We ran r²SCAN on a (101̄1) slab of hexagonal ScTaRe₃Al (space group P6₃mc, No. 186) and found that its surface energy is 2.81 J/m2. When I vacancy in Rb2Cd2AsI3 (space group P-4m2) is calculated with the study of a defect in DD-RSH-CAM (on r2SCAN+rVV10's structures), the defect's donor level by DD-RSH-CAM, below the conduction-band bottom is 0.79 eV, the defect's acceptor level by DD-RSH-CAM, above the valence-band top is 1.92 eV and the distance of the anion vacancy's deepest level from a band edge, by DD-RSH-CAM is 0.79 eV. We ran r²SCAN on trigonal Mg₂GeSe₃ (space group P3̄m1, No. 164) and found that its bulk modulus is 65 GPa. We ran r²SCAN on La8Bi7O28(AsO4) (space group P2) and found that its bulk modulus is 118 GPa. When breithauptite (NiSb) (space group P63/mmc) is calculated with PBEsol, the bulk modulus is 130 GPa. When ZnAl6As4Se4 (space group I-4m2) is calculated with r2SCAN+rVV10, the volume is 23.4 Å³/atom. We ran HSE06 on monoclinic CuV₃O₉ (space group C2/c, No. 15) and found that its computed band gap is 2.25 eV. Experiment gives CaO (phase not stated) a smallest direct gap of 6.93 eV (85 K, from exciton states). We ran HSE06 on CaO (space group I4/m) and found that its computed least direct gap is 4.27 eV. We ran r²SCAN on the (221) surface of Fe3RuPd12 (space group P4/mmm) and found that its work function is 4.94 eV. When orthorhombic NbRh₄Zn₅ (space group Cmmm, No. 65) is calculated with r²SCAN, the formation energy is -0.49 eV/atom. When orthorhombic Cd₂O(CO₃) (space group Pnma, No. 62) is calculated with r²SCAN, the volume is 12.9 Å³/atom. We ran r2SCAN+U on monoclinic Cm₂MoO₆ (space group C2/c, No. 15) and found that its formation energy is -3.01 eV/atom. When K4YSb3Te8 (space group P4332) is calculated with r2SCAN+rVV10, the volume is 34.7 Å³/atom. We ran r2SCAN+rVV10 on cubic Ni₂Zn₃Sn (space group Fd3̄m, No. 227) and found that its net magnetic moment is 0.00 μB/atom. When chalcopyrite GaAlAs₂ is calculated with r2SCAN+rVV10, the formation energy is -0.52 eV/atom. We ran r²SCAN on orthorhombic SrHfN₂ (space group Pna2₁, No. 33) and found that its net magnetic moment is 0.00 μB/atom. We ran r2SCAN0 on SbB4As3O16 (space group I-4) and found that its computed band gap is 7.21 eV. When a (130) slab of orthorhombic CsBi₂CuSe₄ (space group Cmc2₁, No. 36) is calculated with r2SCAN+rVV10, the surface energy is 0.37 J/m2. When Zr6Ga3Si (space group Amm2) is calculated with r²SCAN, the volume is 19.6 Å³/atom. When a (001) slab of tetragonal TaGeSi (space group P4/nmm, No. 129) (slab: large) is calculated with r²SCAN, the adsorption energy of H by r2SCAN is -0.46 eV, the adsorption energy of Cl by r2SCAN is -1.10 eV and the adsorption energy of H less that of Cl by r2SCAN is 0.65 eV. When monoclinic Cs₂NdTbTe₄ (space group P2/m, No. 10) is calculated with r²SCAN, the bulk modulus is 28 GPa. In the lab, V2O5 (Pmmn) shows a volume of 12.80 Å³/atom (292 K, diffraction). When ζ-V₂O₅ is calculated with r2SCAN+D4, the volume is 12.4 Å³/atom. When the Zr_{Pa} defect in monoclinic PaOBr₃ (space group C2/m, No. 12) is calculated with the study of a defect (r2SCAN+rVV10, against HSE06's band edges, with one trapped carrier's self-interaction removed), the defect's formation energy in mid-gap, under the growth that favours it is 1.17 eV. We ran HSE06 on tetragonal LiReO₂F₄ (space group P4̄2₁m, No. 113) and found that its computed band gap is 5.01 eV.